Simulation summary

r²SCAN predicts that CoTiO3 (R-3) has a volume of 10.2 Å³ per atom. In the lab, it shows a volume of 10.27 Å³/atom (diffraction).

PBEsol gives the (001) rutile germanium oxide surface (5.8 Å thick) (remark: doubtful) a surface energy of 1.48 J/m².

rev-vdW-DF2 predicts that an atomically thin sheet of orthorhombic boron nitride (BN) (Fmm2, orthorhombic) (4 monolayers) has an ionization potential of 5.87 eV.

PBEsol predicts that the (100) monoclinic scandium gallium oxide ScGaO3 surface (C2/m, monoclinic) (6.3 Å thick) (remark: doubtful: it includes the strain energy of another functional's geometry) has a surface energy of 0.60 J/m².

PBE+D3 predicts that an atomically thin sheet of β-gallium(II) sulfide (P63/mmc, hexagonal) (1L nanosheet) has an electron affinity of 3.84 eV.

PBEsol gives neutral Pb on the Se site in orthorhombic Pb3S2Se (Immm, orthorhombic) (30-atom cell, chemical potentials of the pure elements) (remark: doubtful) a defect formation energy of 2.69 eV.

HSE06 gives the (110) surface of rock-salt CsF (Fm-3m) (12.8 Å film) an electron affinity of 0.83 eV.

PBE gives orthorhombic Nb3TaAsP3 (Pmm2, orthorhombic) (remark: doubtful: the average over energy may be far from the value at the Fermi level itself, and can even change the other way) a density of states within about 0.4 eV of the Fermi level of 0.262 states/eV per atom.

vdW-DF2 predicts that the (100) orthorhombic titanium nickel silicide TiNiSi2 surface (Pmn21, orthorhombic) (3.8 Å thick) has a work function of 4.42 eV.

PBE gives a (010)-oriented surface of orthorhombic TaW intermetallic (Cmmm, orthorhombic) (6.9 Å thick) a mean distance to the nearest neighbour of 2.761 Å, a distance between the film's outermost nuclei of 4.667 Å and a shortest distance between two atoms of 2.723 Å.

MACE-MPA-0+D3(BJ) (machine-learned potential) predicts that SnPtS4 (P2/m) has a shear modulus (Hill average) of 28.48 GPa, a Young's modulus (Hill average) of 72.10 GPa and a Poisson's ratio (Hill average) of 0.266.

PBE gives the (010) surface of TiSi (Cmmm) (12.7 Å film) a mean distance to the nearest neighbour of 2.635 Å, a distance between the film's outermost nuclei of 10.66 Å and a shortest distance between two atoms of 2.634 Å.

optB88-vdW predicts that the (11-20) rhombohedral lead tin telluride PbSnTe3 surface (R3m, rhombohedral) (4.3 Å thick) has an ionization potential of 5.04 eV.

PBEsol predicts that an atomically thin sheet of aluminum gallium telluride AlGa3Te4 has an ionization potential of 4.98 eV.

PBE+rVV10L gives a film with its surfaces parallel to the (110) planes of zirconium monocarbide (ZrC) (film thickness ~8 Å) a computed band gap of 0.00 eV.

r²SCAN+D3(BJ) gives a substitutional Ba impurity at the K site in rhombohedral rubidium potassium hydride RbKH2 (R-3m, rhombohedral) (1 of 7 replaced) (remark: doubtful) a net spin moment of the cell of 0.480 μB and a largest spin moment on one atom of 0.076 μB.